DFT results

MnFeAl2 in P4/mmm
functional: DFT (r2SCAN)
D(E) averaged from about 0.4 eV below to about 0.4 eV above E_F: 0.565 states/eV per atom
degree of spin polarisation around E_F: -35.24 %
maximum local spin moment: 2.977 μB

ZnB2SiO6 in R-3
functional: DFT-PBEsol
atomic volume: 8.2 A^3/atom

Ba2PtSe in R-3m
functional: TASK
effective mass of electrons: 0.40 m_0

Na2PbCdCl6 in R3
functional: hybrid DFT (HSE06)
calculated bandgap: 4.55 eV

Ti3O in Cmmm
functional: hybrid DFT (HSE06)
D(E) averaged from about 0.2 eV below to about 0.2 eV above E_F: 0.401 states/eV per atom
mean Fermi speed: 4.045 10⁵ m/s

CdZn2STe2 in I-4m2
functional: vdW-DF-C09
remark: without LO-TO splitting
ω_max(Γ): 271 cm⁻¹

LaIrH6 in R-3m, +2.4% (11-20) biaxial strain
functional: DFT-PBEsol
total energy per atom referenced to zero strain: 4.838 meV per atom
average in-plane stress (σ_xx + σ_yy)/2 (tensile > 0): 3.478 GPa

Ba2CaWO6 in C2/m, +2% uniaxial strain along [001]
functional: rev-vdW-DF2
calculated bandgap: 2.84 eV
expt.: unstrained Ba2CaWO6 (I4/m): optical gap 3.6 eV (at room temperature, from the onset of optical absorption)

Te3SeO8 in Ama2
functional: HSE06+D3(BJ)
remark: doubtful: the cell and its end members may not have kept one structure
ΔE_mix vs. P42/mbc SeO2 and P42/mbc TeO2: -1.199 meV per atom

Cd3Sn in Pm-3m
functional: DFT-PBEsol
shear modulus (VRH average): 7.77 GPa
VRH-averaged elastic modulus E: 22.27 GPa
elastic stiffness c11: 73.34 GPa
elastic stiffness c12: 46.83 GPa
elastic stiffness c44: 5.35 GPa
Drude plasma energy ħω_p averaged over directions: 9.453 eV

NdInOSe2 in P4/nmm, at a pressure of 3 GPa
functional: BEEF-vdW
D(E) averaged from about 0.2 eV below to about 0.2 eV above E_F: 0.932 states/eV per atom
degree of spin polarisation around E_F: 96.68 %
maximum local spin moment: 2.914 μB

B2 W0.5Mo0.5
functional: AM05
D(E) averaged from about 0.2 eV below to about 0.2 eV above E_F: 0.518 states/eV per atom
mean Fermi speed: 6.448 10⁵ m/s
E − E(Cmmm): -10.78 meV per atom

V2S3 in R-3c
functional: DFT (r2SCAN)
mass per unit volume: 4.230 g/cc
mean NN distance: 2.332 Å
a-axis length: 5.686 Å
cell parameter along the c axis: 16.66 Å
avg. NN distance at the S site (4 neighbors): 2.356 Å
expt.: V2S3 (monoclinic): density 4.7 g/cm³

Na2SrSiO4 in I-42m
functional: DFT (r2SCAN)
atomic volume: 13.1 A^3/atom

YSc2In2N5 in C2/m
functional: PET-OMAD-S (machine-learned potential)
remark: without LO-TO splitting
ω_max(Γ): 571 cm⁻¹

Pt7Pd in Fm-3m
functional: hybrid DFT (HSE06)
remark: without LO-TO splitting
ω_max(Γ): 215 cm⁻¹

Sn4ZnSe5 in I4
functional: DFT-PBEsol
atomic volume: 25.2 A^3/atom

Ba2SeH2 in P-3m1
functional: DFT-PBEsol
static dielectric constant: 10.6

Ti2PtNiGe2 in R3m, under uniaxial strain of -2% in the [0001] direction
functional: DFT (r2SCAN)
total energy per atom referenced to zero strain: 4.899 meV per atom
stress along the uniaxial loading direction (positive for tension): -4.859 GPa

ordered Hf0.5Zr0.5PdCuAl in P-4m2
functional: DFT-PBEsol
D(E) averaged from about 0.2 eV below to about 0.2 eV above E_F: 0.411 states/eV per atom
shear modulus (VRH average): 36.96 GPa
VRH-averaged elastic modulus E: 102.8 GPa
elastic stiffness c11: 218.6 GPa
elastic stiffness c12: 107.6 GPa
elastic stiffness c13: 143.9 GPa

AuGaS2 in I-42d, at the lattice parameters of AgGaS2
functional: hybrid DFT (HSE06)
minimum optical phonon frequency ω_min at the Γ point (imaginary modes negative): -40.90 cm⁻¹

Hf4CoAl in I422
functional: DFT-PBEsol
calculated bandgap: 0.00 eV

Hf2ZrN2 in R-3m
functional: DFT-PBEsol
elastic stiffness c33: 393.9 GPa
elastic stiffness c44: 123.4 GPa
Drude plasma energy ħω_p averaged over directions: 3.136 eV
in-plane Drude plasma frequency: 2.724 eV
c-axis Drude plasma frequency: 3.830 eV
direction-averaged resistivity scaling figure of merit (ρ_0λ): 21.21 10⁻¹⁶ Ω m²

Zn6S5Te in Cm, +2% uniaxial strain along [010]
functional: PET-OMat-S (machine-learned potential)
minimum optical phonon frequency ω_min at the Γ point (imaginary modes negative): 45.47 cm⁻¹

Au4Al3 in I4/mmm
functional: PET-OMat-S (machine-learned potential)
remark: without LO-TO splitting
ω_max(Γ): 336 cm⁻¹

PbPtO4 in Cmmm
functional: DFT-PBEsol
enthalpy of formation: -0.71 eV atom⁻¹

Sr2Mg5Ga3 in Amm2
functional: hybrid DFT (HSE06)
remark: doubtful: the cell and its end members may not have kept one structure
ΔE_mix vs. I4/mmm SrGa4 and I4/mmm SrMg4: -95.78 meV per atom

TiRh2Al3 in P4/mmm, -0.75% (001) biaxial strain
functional: hybrid DFT (HSE06)
D(E) averaged from about 0.2 eV below to about 0.2 eV above E_F: 0.296 states/eV per atom
total energy per atom referenced to zero strain: 1.302 meV per atom
average in-plane stress (σ_xx + σ_yy)/2 (tensile > 0): -1.797 GPa

ordered Ga0.25In0.75As0.75Sb0.25 in P3m1
functional: SevenNet-0+D3(BJ) (machine-learned potential)
enthalpy of formation: -0.14 eV atom⁻¹

Y2Co2RhGe in C2/m
functional: DFT-PBEsol
D(E) averaged from about 0.4 eV below to about 0.4 eV above E_F: 0.925 states/eV per atom
shear modulus (VRH average): 52.85 GPa
VRH-averaged elastic modulus E: 141.2 GPa
highest phonon frequency at q = 0 for the cell used in the calculation: 291.8 cm⁻¹
ΔE_mix vs. R-3m Y2Rh3Ge and R-3m Y2Co3Ge: -0.591 meV per atom
VRH Poisson's ratio: 0.336

FeRu3Al4 in P4/mmm
functional: PBEsol+DMFT
largest paramagnetic-state d-shell local moment at long times: 1.622 μB
maximum equal-time d-shell moment: 2.170 μB
ratio of the quasiparticle effective mass to the band mass: 2.641

AuAlSe2 in R-3m
functional: DFT (r2SCAN)
atomic volume: 22.9 A^3/atom